Crystal & Space group & System & Method & Remark & Result & lab value \\
\hline
Ti4Al2CN & P-3m1, #164 & - & WC & - & N(E) within ~0.2 eV of E_F 0.449 states/eV per atom & - \\
delta′-dititanium nitride & - & biaxially strained by -1.6% in the (001) plane & GFN1-xTB (tight binding) & - & atomic volume 12.1 Å³/atom & unstrained Ti2N (I41/amd): volume 12.58 Å³/atom (diffraction) \\
Cd7S4Se3 & R3m, #160 & - & PET-OMAD-S+D3(BJ) (machine-learned potential) & - & bulk modulus 61 GPa & - \\
CuZrWO6 & P4_2nm, #102 & biaxially strained by -1% in the (110) plane & DFT-PBEsol & doubtful & E(ε) − E(0) 3.283 meV per atom & - \\
MoNi2Al & Fm-3m, #225 & - & WC & - & N(E) within ~0.2 eV of E_F 0.835 states/eV per atom; average v_F 3.226 10⁵ m/s & - \\
TiSi2O6 & C2, #5 & -2.4% uniaxial deformation along [010] & MACE-MPA-0 (machine-learned potential) & - & atomic volume 14.9 Å³/atom & - \\
Zr2InC MAX phase & - & - & WC & - & N(E) within ~0.2 eV of E_F 0.290 states/eV per atom & - \\
ordered Hf0.5Ti0.5S2 & P-4m2, #115 & at a pressure of 16 GPa & PET-MAD-S 1.6 (machine-learned potential) & - & atomic volume 17.1 Å³/atom & - \\
Ga6P2NAs3 & P31m, #157 & - & DFT (LDA) & - & calculated energy gap 0.00 eV & - \\
ordered ZnS0.5Se0.5 & P3m1, #156 & biaxially strained by +1% in the (0001) plane & DFT (LDA) & without LO-TO splitting & maximum zone-center phonon frequency (no LO-TO splitting) 318 1/cm & - \\
TiMoGe & P-62m, #189 & - & DFT (LDA) & doubtful: it includes the strain energy of another functional's geometry & ΔE_f -0.45 eV per atom & - \\
trigonal tellurium & P3_221, #154 & -4.5% uniaxial deformation along [1-100] & r2SCAN+rVV10 & - & E(ε) − E(0) 4.854 meV per atom; stress along the uniaxial loading direction (positive for tension) -1.014 GPa & - \\
PdNi7 & P2/m, #10 & biaxially strained by +1.5% in the (001) plane & DFT-PBEsol & - & N(E) within ~0.2 eV of E_F 1.675 states/eV per atom; spin polarization near the Fermi level -79.44 %; largest local spin magnetic moment μ_spin 0.681 μB; E(ε) − E(0) 6.335 meV per atom; mean in-plane normal stress in the tension-positive convention 6.045 GPa & - \\
CsAu3S2 & P-3m1, #164 & - & WC & doubtful: it includes the strain energy of another functional's geometry & ΔE_f -0.45 eV per atom & - \\
SrAu5 & P6/mmm & +1.5% uniaxial strain along [0001], other dimensions held & DFT-PBE & - & N(E) within ~0.2 eV of E_F 0.331 states/eV per atom; E(ε) − E(0) 2.388 meV per atom; stress along the uniaxial loading direction (positive for tension) 2.326 GPa & - \\
Au3Sn & Fm-3m, #225 & - & DFT-r2SCAN & - & atomic volume 19.3 Å³/atom & - \\
In3Ga2AlP6 & Cm, #8 & uniaxial [100] strain of +2%, laterally clamped & PET-MAD-S 1.6+D3(BJ) (machine-learned potential) & - & E(ε) − E(0) 3.969 meV per atom; stress along the uniaxial loading direction (positive for tension) 2.774 GPa & - \\
Pd6InBBi & P-6, #174 & - & DFT-r2SCAN & - & density ρ 11.31 g/cm3; avg. NN distance r_NN 2.522 Å; lattice parameter a 7.191 Å; lattice constant c 3.190 Å; In-site bond length averaged over the 11 nearest neighbours 2.848 Å & - \\
baddeleyite-type titanium(IV) oxide & P2_1/c, #14 & - & DFT-PBEsol & - & ΔE_f -3.13 eV per atom & TiO2 (P42/mnm): formation enthalpy -943.9 kJ/mol (298 K, CODATA review of thermochemical data) \\
GeSiO4 & P63 & at 3 GPa & DFT-PBE & - & lattice parameter a 4.973 Å; lattice constant c 8.909 Å; density ρ 2.866 g/cm3; avg. NN distance r_NN 1.638 Å; distance from oxygen to the closest atom in its first coordination shell 1.605 Å; largest O–ligand distance in the first coordination shell 1.747 Å & - \\
ordered Sn0.5Ge0.5 & P6_3mc, #186 & at a pressure of 0.5 GPa & GFN1-xTB (tight binding) & - & atomic volume 28.1 Å³/atom & - \\
ZrWO5 & Pm, #6 & - & PET-MAD-S 1.6 (machine-learned potential) & - & atomic volume 13.5 Å³/atom & - \\
Ru3Ga & I4/mmm & - & DFT-r2SCAN & - & N(E) within ~0.2 eV of E_F 1.104 states/eV per atom; average v_F 3.710 10⁵ m/s & - \\
Pb2CdTe3 & P-3m1, #164 & - & DFT-r2SCAN & - & shear modulus (VRH average) 18.07 GPa; E_VRH 47.90 GPa; second-order elastic constant C11 68.41 GPa; second-order elastic constant C12 34.47 GPa; second-order elastic constant C13 34.80 GPa & - \\